r²SCAN+U+rVV10 run on Co4Mn9O26 (P3c1, no. 158) finished: E_f = -1.46 eV per atom
r2SCAN run on BiIrMo3O12 (R-3, no. 148) finished: E_f = -1.77 eV per atom
HSE06 run on BeB2O4 (I-42d, no. 122) finished: E_f = -2.49 eV per atom
r²SCAN+U run on Ca8Ni15SiO24(O2)7(OH) (Pm, no. 6) finished: E_f = -1.46 eV per atom
r2SCAN run on YGeO (P4/nmm, no. 129) finished: E_f = -2.33 eV per atom
r2SCAN run on LiPr4AgO8 (Cmmm, no. 65) finished: E_f = -2.86 eV per atom
r2SCAN run on PaPt2In (Amm2, no. 38) finished: E_f = -0.87 eV per atom
r2SCAN run on RbBa7Sc4Nb4O24 (Cm, no. 8) finished: E_f = -3.29 eV per atom
r²SCAN+U run on Mn2ScTaO6 (R3, no. 146) finished: E_f = -2.94 eV per atom
HSE06 run on SrBi2S4 (Pnma, no. 62) finished: E_f = -0.92 eV per atom
PBEsol run on Ti8TaSi15O47N (P1) finished: E_f = -2.87 eV per atom
PBEsol run on Ca5Ir2ICl (I4/mcm, no. 140) finished: E_f = -0.85 eV per atom
r²SCAN+D4 run on CuTe (R-3m, no. 166) finished: E_f = -0.01 eV per atom [measured: CuTe (Pmmn): formation enthalpy -23.6 kJ/mol, or -0.1223 eV/atom (powder, 298 K, emf)]
r²SCAN+rVV10 run on Y2Zr2O6ClF (R3m) finished: E_f = -3.78 eV per atom
r2SCAN run on BaZn(PO4)F (Pna21) finished: E_f = -2.79 eV per atom
r2SCAN run on CdSnO3 (Pnma) finished: E_f = -1.64 eV per atom
r2SCAN run on RbBa3BiZn2Ge3O14 (P2_1, no. 4) finished: E_f = -2.07 eV per atom
r2SCAN run on ScHf6TaGe16 (C2) finished: E_f = -0.44 eV per atom
HSE06 run on Bi(TeO3)I (Pmn2_1, no. 31) finished: E_f = -0.91 eV per atom
r²SCAN+U run on Cd2V2O7 (Fd-3m, no. 227) finished: E_f = -1.98 eV per atom
r2SCAN run on NiCo3Ge6Te6 (R-3, no. 148) finished: E_f = -0.13 eV per atom
r2SCAN run on Ca2Pd9Hg (P4/mmm) finished: E_f = -0.39 eV per atom
HSE06 run on ZnAl2SiAs4 (I-42m, no. 121) finished: E_f = -0.44 eV per atom
r2SCAN run on TiW8Si (Cmmm, no. 65) finished: E_f = 0.01 eV per atom